Calculated properties

Formula & Symmetry & System & Functional & Result & observed \\
\hline
BaSeO3 & P21/m & - & PBEsol & cell parameter a 4.672 Å; unit cell dimension b 5.648 Å; unit-cell edge length c 6.815 Å; ρ_calc 5.105 g cm⁻³; mean nearest-neighbour (NN) spacing 1.925 Å; β (conventional cell) 107.1 deg & a = 4.677, b = 5.645, c = 6.851 Å (single crystal, single-crystal X-ray diffraction, on the paper's own axes) \\
ZnSiTe3 & R3m, No. 160 & - & rev-vdW-DF2 & cell parameter a 4.012 Å; unit-cell edge length c 27.42 Å; ρ_calc 6.207 g cm⁻³; mean nearest-neighbour (NN) spacing 2.748 Å; mean interlayer distance 9.141 Å & - \\
Ge4SSe2Te & Pm, No. 6 & substitutional bismuth impurity at the tellurium site, 1 in 4 & r²SCAN+rVV10 & cell parameter a 4.520 Å; unit cell dimension b 3.832 Å; unit-cell edge length c 11.15 Å; ⟨d⟩ from the doped site to its 3 NNs 2.808 Å; volume change per atom 0.013 % & - \\
minrecordite (CaZnC2O6) & - & substitutional boron impurity at the carbon site, 1 in 8 & r2SCAN & cell parameter a 4.813 Å; unit-cell edge length c 16.07 Å; ⟨d⟩ from the doped site to its 3 NNs 1.361 Å; volume change per atom 0.375 % & - \\